Simulation summary

Within DFT (LDA), rhombohedral KCrSe$_{2}$ in R$\bar{3}$m (+1.5% biaxial strain in the (0001) plane) is found to have a magnetic moment of 0.75 Bohr magnetons per atom. In experiments on unstrained KCrSe2 (R-3m), the saturation moment per atom is 0.6825 μB (in a saturating field, 2 K, vibrating-sample magnetometry).
Within DFT (r2SCAN), thortveitite-type manganous pyrophosphate (+1% biaxial strain in the (100) plane) is found to have a magnetic moment of 0.91 Bohr magnetons per atom.
Within r2SCAN+rVV10, rhombohedral PdFe in R$\bar{3}$m is found to have a magnetic moment of 1.66 Bohr magnetons per atom. Experimentally, Fe0.5Pd0.5 (alloy, Fm-3m) has a saturation moment per atom of 1.604 μB.
CaPdCoSb2 in I-4m2 (on the lattice of CaPdCoAs2) was studied in DFT (r2SCAN), where its magnetic moment equals 0.00 Bohr magnetons per atom.